1. CrMn3 (Pm-3m): PBEsol K_0 299 GPa
2. Zn₃P₂O₈ (P1̄, No. 2), -0.75% axial strain in the [010] direction: r2SCAN atomic volume 11.2 A^3/atom; vs experimental value: unstrained Zn3P2O8 (C2/c): volume = 12.80 Å³/atom (diffraction)